In experiments on unstrained La2CuO4 (Cmce), the volume is 13.63 Å³/atom (diffraction).
Q: What does PBEsol give for LTO La2CuO4 (+1.5% uniaxial strain along [010])?
A: The atomic volume is 13.4 Å^3/atom.

Q: What does SevenNet-l3i5 (machine-learned potential) give for Ag2Pd2SbAs in P4mm?
A: The atomic volume is 18.6 Å^3/atom.

Q: What does SG4 give for MoNb2C in Cmcm?
A: The atomic volume is 13.7 Å^3/atom.

Task: estimate the PBEsol result for LuMoN2 in R-3m.
Answer: atomic volume 11.1 Å^3/atom

Task: estimate the r2SCAN result for Zr4HfSiN2 in P-6m2.
Answer: atomic volume 16.7 Å^3/atom

Q: What does SOGGA give for Ag5PO4F2 in Amm2 (+3% uniaxial strain along [100])?
A: The atomic volume is 13.3 Å^3/atom.

Q: What does SOGGA give for CdHg2ZnTe4 in I-4?
A: The atomic volume is 32.2 Å^3/atom.

Q: What does MACE-MPA-0 (machine-learned potential) give for CsRbH2Cl4 in I422 (at 0.5 GPa)?
A: The atomic volume is 28.3 Å^3/atom.

Measurements on PbWO4 (I41/a) find a volume of 14.87 Å³/atom (1 K, diffraction).
Q: What does r2SCAN give for scheelite-type PbWO4?
A: The atomic volume is 15.1 Å^3/atom.

Task: estimate the HSE06 result for InAl4P4As in R3m.
Answer: atomic volume 21.9 Å^3/atom

Q: What does PBEsol give for B2 IrAl (+1.5% biaxial strain in the (111) plane)?
A: The atomic volume is 13.7 Å^3/atom.

Task: estimate the r2SCAN result for Ca3FeNb2O9 in P-3m1 (at 3 GPa).
Answer: atomic volume 12.2 Å^3/atom

When unstrained VPt3 (I4/mmm) is measured, the volume is 14.58 Å³/atom (diffraction).
Q: What does PBEsol give for D022 VPt3 in I4/mmm (-2% uniaxial strain along [001])?
A: The atomic volume is 14.3 Å^3/atom.

Q: What does HSE12s give for Au5SnAs2 in Immm?
A: The atomic volume is 19.9 Å^3/atom.

Task: estimate the r2SCAN result for Mo3Pt12Al in P4/mmm (remark: doubtful).
Answer: atomic volume 15.3 Å^3/atom

Task: estimate the r2SCAN result for SrAg2GeO4 in I222.
Answer: atomic volume 14.7 Å^3/atom